crystal  space group  case  method  computed E_gap [eV]  experiment
ScAlO3  R-3c  -  DFT-HSE06  5.8  -
sphalerite ZnTe  -  ε_biax = +1.5% in the (111) plane  DSH  2.2  unstrained ZnTe (cubic, F-43m): band gap 2.26 eV (300 K)
HfSn2S5Se  Cm  -4.5% uniaxial strain along [001], other dimensions held  r2SCANh  1.5  -
NaScO2  P63/mmc  -  DFT-PBEsol  3.9  -
Mo3SnSe8  R-3  -  DFT-HSE06  0.0  -
CdHg2S2Se  Cmc21  -  optB88-vdW  0.0  -
SiSn  P-6m2  +1.6% biaxial strain in the (0001) plane, other dimensions held  DFT-HSE06  0.5  -
Sn3O4  P21/c  -  rVV10  2.1  Sn3O4 (P21/c): band gap 2.46 eV (powder, nanostructure, UV-vis diffuse reflectance)
α-Cr  -  -  WC  0.0  band gap 0 eV (bcc, a metal, no gap)
InSrGeH  P3m1  lattice fixed to that of SrInSnH  evGW0@r2SCAN  0.5  -
delafossite PdCoO2  R-3m  -  r2SCAN+rVV10  0.0  band gap 0 eV (delafossite, metallic, no gap)
TlRbS  P3m1  -  DFT-HSE06  2.2  -